Computed values

[evGW0] monoclinic F4 Mg1 Sn1 (C2): calculated energy gap = 6.4 eV
[HSE06] cubic Mg4 Se3 Te1 (P-43m): calculated energy gap = 3.0 eV
[r²SCAN] alpha-thorium disilicide: calculated energy gap = 0.0 eV; vs experimental value: band gap 0 eV (a metal, no gap)
[DD-r2SCANH with spin-orbit coupling] tetragonal Cd1 In2 N4 Si1 (I-42m): calculated energy gap = 1.8 eV